DFT results

| crystal | symmetry | theory | volume [Å³ per atom] | lab value |
|---|---|---|---|---|
| MgFeGe | P4/nmm | r2SCAN | 16.0 | - |
| BaHg2Sn2 | P42/mnm | r2SCAN | 29.9 | - |
| Ni3SnB | Pm-3m | r2SCAN | 11.7 | - |
| NaRuB2O6 | P2_1 | r2SCAN | 11.5 | - |
| FeVO3F | Cc | r²SCAN+U | 10.4 | - |
| KGa2F7 | I4/mmm | r2SCAN | 11.3 | - |
| Ru2ZrIn | Fm-3m | PBEsol | 16.4 | - |
| AgC4N3 | Ima2 | r²SCAN+rVV10 | 14.8 | - |
| KAgMn3Se4 | Cmm2 | r²SCAN+rVV10 | 26.9 | - |
| Ca3La2Pb3 | P6_3/mcm | r2SCAN | 35.1 | - |
| Lu2ScAu2 | P-3m1 | r2SCAN | 23.8 | - |
| Ca2Ni3Al | R-3m | r2SCAN | 16.3 | - |
| Cs2TiCl4 | Cmcm | HSE06 | 34.0 | - |
| BaPb2(PF6)F5 | P-1 | r²SCAN+rVV10 | 14.0 | - |
| TaCoIr4 | Amm2 | PBE | 14.4 | - |
| Mg2AlO2(BO3) | P2/m | r2SCAN | 9.2 | - |
| La2NiMn5O12 | Immm | r2SCAN | 10.9 | - |
| Sr3Mg4Zn2N6 | P-3m1 | r2SCAN | 14.0 | - |
| Na2Y3CuGe3 | Amm2 | r2SCAN | 22.1 | - |
| HgWO4 (mercuric tungstate) | C2/c | PBE | 14.6 | volume 13.47 Å³/atom (295 K, diffraction) |
| Ba2PI2 | C2/m | r²SCAN+rVV10 | 41.2 | - |
| Cu2MnSiS4 | Pmn2_1 | PBE | 18.7 | - |
| LaGaAlH | I4_1md | r2SCAN | 17.9 | - |
| KBiO2 | P3_121 | r2SCAN | 17.7 | KBiO2 (C2/c): volume 18.92 Å³/atom (diffraction) |
| KMoF6 | P4_2/mcm | PBE | 17.8 | - |
| TlNi2SbTe2 | P6_3/mmc | r2SCAN | 23.3 | - |
| rock-salt InP | Fm-3m | r2SCAN | 20.7 | InP (F-43m): volume 25.27 Å³/atom (diffraction) |
| NaPbTiOsO6 | F-43m | r²SCAN+rVV10 | 11.7 | - |
| KCu4AsS4 | P2_1 | PBE | 20.0 | volume 19.65 Å³/atom (293 K, diffraction) |
| Na8P2Se | Immm | r2SCAN | 22.2 | - |
| AgF2 (argentic fluoride) | P4_2/mnm | r2SCAN | 14.6 | AgF2 (Pbca): volume 13.80 Å³/atom (diffraction) |
| BaNiF4 (barium nickel tetrafluoride) | Cmc2_1 | r²SCAN+U | 14.6 | volume 14.59 Å³/atom (296 K, diffraction) |